r2SCAN meta-GGA predicts that CoIrSr2O6 in P-1 has a net magnetic moment μ of 0.00 μB/atom.

r2SCAN+rVV10 gives CuK2Cl4 in P4/mmm (lattice fixed to that of K2PdCl4) (remark: doubtful) an electron band mass of 1.41 m_e.

DFT (PBE) gives TiWSi2 in R-3m an E_form of 0.00 eV atom⁻¹.

DFT (PBEsol) gives magnesium phosphide (Mg3P2) in Pn-3m (remark: doubtful) a ⟨ε∞⟩ of 8.206 and a directionally averaged long-wavelength refractive index of 2.865.

SevenNet-l3i5 (machine-learned potential) predicts that Fe2PtPdNi8 in Pm has a B0 of 206 GPa.

PET-OMat-S+D3(BJ) (machine-learned potential) gives silica (SiO2) in C2 ((001) in-plane biaxial strain of -0.75%) an E_strained − E_unstrained of 0.728 meV atom⁻¹ and an average of the two in-plane principal stresses (tension taken as positive) of -0.810 GPa.

HSE06 hybrid DFT predicts that an isolated sheet of Sb2STe2 (in-plane strain: +1.5%, biaxial) has a calculated energy gap of 1.14 eV.

HSE06 hybrid DFT gives a sheet of Al2SeS a calculated energy gap of 2.79 eV.

Experimentally, Si2N2O (Cmc21) has a = 8.871, b = 5.491, c = 4.85 Å (diffraction, on the paper's own axes) and a density of 2.84 g/cm³ (sinoite, calculated from X-ray cell). DFT-LDA predicts that sinoite (disilicon dinitride oxide) has an a of 8.864 Å, a b lattice parameter of 5.484 Å, a lattice constant c of 4.835 Å, a calculated density of 2.831 g/cc, a mean nearest-neighbour (NN) spacing of 1.659 Å and a shortest N–neighbor distance in the first coordination shell of 1.715 Å.

rSCAN gives Zn2GaIn3O8 in R-3m (remark: doubtful: it includes the strain energy of another functional's geometry) an E_form of -1.83 eV atom⁻¹.

HSE06 hybrid DFT predicts that an isolated sheet of Ge4P2BrCl (uniaxially strained in-plane by +6%, normal to a shortest lattice vector) has a calculated direct band gap of 1.946 eV.

DFT (PBE) gives Al2In2BN5 in R3m an electron band mass of 0.15 m_e.

DFT (PBE) predicts that Pb5SSeTe3 in I4mm (+1.6% [001] uniaxial strain) has an E_strained − E_unstrained of 1.092 meV atom⁻¹ and an applied uniaxial stress (σ > 0 for tension) of 0.608 GPa.

DFT-LDA predicts that Y2InN3 in P-3m1 (+2% uniaxial strain along [0001], other dimensions held) has a mean nearest-neighbour (NN) spacing of 2.387 Å, a shortest Y–neighbor distance in the first coordination shell of 2.372 Å and a maximum first-shell Y–neighbour separation r_max of 2.419 Å.

vdW-DF-C09 predicts that TiMgSe3 in P4mm (remark: doubtful: the gap is so narrow that the bands may be inverted) has an electron band mass of 0.50 m_e.

revTPSS predicts that ordered Ta0.75Nb0.25C in C2/m has a calculated energy gap of 0.00 eV.

MACE-MPA-0 (machine-learned potential) predicts that CoFe4 in Fmmm (-1% [010] uniaxial strain) has a mean atomic volume of 11.7 Å^3/atom.

DFT (PBE) gives elpasolite cesium silver indium chloride (at 2 GPa) a lowest q = 0 optical phonon frequency ν_opt (minus sign if imaginary) of 31.13 cm-1 and an optical birefringence (extraordinary minus ordinary) of 0.000.

r2SCAN meta-GGA gives an isolated sheet of BiAgPCl (in-plane strain: +2%, biaxial) an E_strained − E_unstrained of 3.774 meV atom⁻¹ and an avg. in-plane σ2D (tension > 0) of 1.009 N/m.

r2SCAN meta-GGA gives Mo3TiCN3 in P3m1 a mean atomic volume of 10.0 Å^3/atom.

r2SCAN meta-GGA gives AlB3N3P in Pmm2 (at 4.5 GPa) a calculated direct band gap of 1.455 eV.

In experiments on FeF2 (amorphous), the saturation moment per atom is 1.3 μB (film, approximate; saturated at high field, below 21 K, magnetization). DFT (PBE) predicts that rutile iron(II) fluoride in P4_2/mnm (+2% [100] uniaxial strain) has a net magnetic moment μ of 0.00 μB/atom.

Stillinger-Weber (force field) predicts that wurtzite mercury sulfide (-3.6% [11-20] uniaxial strain) has a lowest q = 0 optical phonon frequency ν_opt (minus sign if imaginary) of 53.70 cm-1.

r2SCAN meta-GGA predicts that Cr2In2O7 in R-3m has a net magnetic moment μ of 0.10 μB/atom.

r2SCAN+rVV10 predicts that Hf2FeCuO6 in R3 has a highest spin magnetic moment among all atomic sites of 4.069 Bohr magnetons.

revPBE gives nickel oxide (NiO) in R-3m (-2.4% [0001] uniaxial strain) a net magnetic moment μ of 0.00 μB/atom.

r2SCAN meta-GGA predicts that TaBSi2 in P3m1 (lattice fixed to that of TaBGe2) has a lowest q = 0 optical phonon frequency ν_opt (minus sign if imaginary) of 177.0 cm-1.

PW91 predicts that AgMo in Cmmm ((010) in-plane biaxial strain of -1.2%) (remark: doubtful: it relaxed to a cell whose proportions differ from the given one's by over 8%) has a calculated energy gap of 0.00 eV.

Experiment gives GaAs (F-43m) a volume of 22.59 Å³/atom (diffraction). PBEsol+D3(BJ) predicts that zinc-blende gallium arsenide in F-43m has a mean atomic volume of 22.0 Å^3/atom.

DFT (PBE) gives PtCo2Fe3 in P2/m a shortest Pt–neighbor distance in the first coordination shell of 2.589 Å and a maximum first-shell Pt–neighbour separation r_max of 2.689 Å.

GFN1-xTB (tight binding) gives LiTi3S6 in P-3m1 (remark: doubtful: it relaxed to a cell whose proportions differ from the given one's by over 8%) a B0 of 48 GPa.

DFT (PBEsol) gives Al2GaInN4 in P3m1 ((11-20) in-plane biaxial strain of +2%) an a of 3.261 Å, a lattice constant c of 21.55 Å, a calculated density of 5.010 g/cc, a mean nearest-neighbour (NN) spacing of 1.948 Å, a shortest In–neighbor distance in the first coordination shell of 2.085 Å and a maximum first-shell In–neighbour separation r_max of 2.210 Å.